Computed values

* Ba₃SiO₅ (I4/mcm): r²SCAN+rVV10 volume 16.4 Å³/atom; vs experiment: volume 16.62 Å³/atom (diffraction)
* Sc4HfN4 (I4/m): r2SCAN volume 12.8 Å³/atom
* AgGa₂AsSe₂ (I4̄m2): r²SCAN+rVV10 bulk modulus 64 GPa
* chalcopyrite MgSiP₂: derived from diffusion Monte Carlo on cohesion (with LDA's fixed nodes) and from the RPA on formation and cohesion (on r²SCAN's orbitals) shortfall of the RPA's cohesive energy 0.09 eV per atom
* Na₂ZnSn₃ (Cm): r2SCAN density 4.96 g/cm³, energy above competing phases 24 meV/atom, cohesive energy 2.40 eV/atom, states at Fermi level 0.20 per eV per atom
* CoOF (Pmn21): r²SCAN+U shear modulus 70 GPa, Young's modulus 183 GPa
* delafossite YCuO₂ (R3̄m): r²SCAN+U volume 15.3 Å³/atom
* BaAl2O4 (P6322): r2SCAN bulk modulus 94 GPa
* β-MgSO₄: diffusion Monte Carlo on cohesion (with LDA's fixed nodes) cohesive energy by diffusion Monte Carlo 4.70 eV per atom; vs experiment: MgSO4 (phase not stated): cohesive energy 2708.1 kJ/mol (298 K)
* Hg₃BeTe₄ (I4̄2m), (110) slab: r²SCAN+rVV10 surface energy 0.32 J/m2
* Al₂AsP (I4̄2d): r²SCAN+rVV10 net magnetic moment 0.00 μB/atom
* NaHgSb (P6₃mc): r2SCAN volume 26.2 Å³/atom
* Fe₂Zn₃ (I4/mmm), (001) slab: r2SCAN surface energy 1.10 J/m2
* K4MnF6 (R-3c): r²SCAN+U (remark: the magnetic order is undecided) net magnetic moment 0.45 μB/atom
* CrV₃O₆ (P1): r²SCAN+U (remark: the magnetic order is undecided) largest atomic moment 2.38 μB, magnetisation 0.00 T
* Ba₂Ti₅O₉ (P4/mmm), (001) slab: r2SCAN surface energy 1.18 J/m2